First-principles data

compound  symmetry  case  method  remark  calculated max. energy gap near EF [eV]  calculated HOMO-LUMO energy gap ΔEHL [eV]  measured
wolframite-type MgWO4  P2/c  gold substituting for magnesium (Au(Mg)), 1-in-4 replacement  M08-SO  -  1.917  0.000  undoped MgWO4 (wolframite, monoclinic, P2/c): band gap = 4.06 eV
In3Al2N5  R-3m  -  SCAN0  -  3.586  3.586  Al0.40In0.60N (alloy, P63mc): optical gap = 2.3 eV (film, 298 K, apparent gap, high residual carrier concentration, optical transmittance)
tetragonal WO3  P-421m  palladium substituting for tungsten (Pd(W)), 1-in-8 replacement  optB88-vdW  doubtful: the moment doesn't fit the electron count, so bands are partly filled on this k-mesh  0.698  0.000  WO3 (P21/c): band gap = 2.8 eV (n-type)
Al4CO4  Cmc21  As substituting for Al (site 3 of 3), 1 in 16  HSE06 hybrid DFT  -  4.427  4.427  -